1. InGaAs2 (Cm): r²SCAN+D4 volume 25.3 Å³/atom
2. trigonal BaGe₂Te₃ (P-3m1): MS-B86bl mean electron effective mass 0.18 m_e
3. trirutile MgBi₂O₆, (001) in-plane biaxial strain of +0.5%: CAM-B3LYP theoretical smallest direct gap 3.995 eV; vs experiment: unstrained MgBi2O6 (P42/mnm): band gap = 1.8 eV (powder, optical band gap)
4. Ir2PdAl3 (P4/mmm): HSE density of states within about 0.2 eV of the Fermi level 0.140 states/eV per atom
5. monoclinic LuScAu₂O₆ (P2/m), (100) in-plane biaxial strain of +4.5%: LDA volume 13.9 Å³/atom
6. cubic Hf₄N (Pm-3m), under uniaxial strain of -2.25% in the [001] direction, other dimensions fixed: HSE lowest optical phonon at the zone centre (negative if imaginary) 87.95 cm⁻¹
7. RbBr3 (P-1), on the lattice of KBr3: GGA-PBEsol (remark: without LO-TO splitting) highest zone-center phonon frequency 169 cm-1
8. Pt5Au (Cmmm): MACE-MPA-0 (machine-learned potential) lowest optical phonon at the zone centre (negative if imaginary) 82.22 cm⁻¹